DFT results

* monoclinic Na₅InS₄ in No. 11: r²SCAN atomic volume 23.2 A^3/atom
* TlY2F7 in C2/m: PBE calculated E_gap 3.47 eV
* B2 VFe: r²SCAN atomic volume 12.7 A^3/atom [expt.: volume = 12.32 Å³/atom (diffraction)]
* K2Nb2F11 in I4/mmm: r²SCAN ΔEf -3.28 eV/atom
* tetragonal Pa₂O₅ in No. 87: r²SCAN ΔEf -3.86 eV/atom
* monoclinic Cu₂ZnB₂S₅ in No. 8: HSE06 net magnetic moment μ 0.00 μ_B/atom
* orthorhombic KNaS in No. 62: r²SCAN net magnetic moment μ 0.00 μ_B/atom
* tetragonal Fe₃Co₃Ge₂ in No. 115: r²SCAN ΔEf -0.16 eV/atom
* monoclinic IrBS₃ in No. 12: r²SCAN ΔEf -0.35 eV/atom
* ZrPtH in P4/nmm: PBEsol atomic volume 13.0 A^3/atom
* hexagonal Cs₂TeO₃ in No. 173: PBE ΔEf -1.46 eV/atom
* tetragonal NaMoBr₄ in No. 109: r²SCAN largest atom-resolved magnetic moment 2.10 Bohr magnetons, μ0M 0.00 T, E(lowest non-FM order) − E(FM) -5 meV per magnetic atom